Calculated properties

- MgBeZn2Te4 (space group R3m): r2SCAN0 calculated band gap E_g 3.58 eV
- MgPbGeO4 (space group Pmc21): DFT (LDA) calculated band gap E_g 0.00 eV
- gamma-H4NBr (space group P4/nmm): DD-r2SCANH calculated band gap E_g 7.34 eV
- Pb2Fe2OS2F2 (space group I4/mmm), biaxially strained by -3% in the (001) plane, cell otherwise fixed: HISS (remark: doubtful) calculated band gap E_g 2.10 eV
- CuAu-ordered GaAlN2 (space group P-4m2), pressurized to 16 GPa: GW (G₀W₀@PBE) calculated band gap E_g 4.62 eV
- InGa4As5 (space group I-4m2): DFT-PBEsol (remark: doubtful: the gap is so narrow that the bands may be crossed or inverted) calculated band gap E_g 0.14 eV [experiment: Ga0.8In0.2As (alloy, F-43m): band gap 1.13 eV (film, 300 K, direct; epitaxial single crystal on (100) GaAs, n = 1e17-1e18 cm-3, electroreflectance)]
- beta-MgAgSb (space group P4/nmm), +2.25% biaxial strain in the (100) plane: DFT-HSE06 calculated band gap E_g 0.00 eV [experiment: unstrained MgAgSb (I-4c2): band gap 0.16 eV (estimate from experiment)]
- VAg4 (space group Fmmm): AM05 calculated band gap E_g 0.00 eV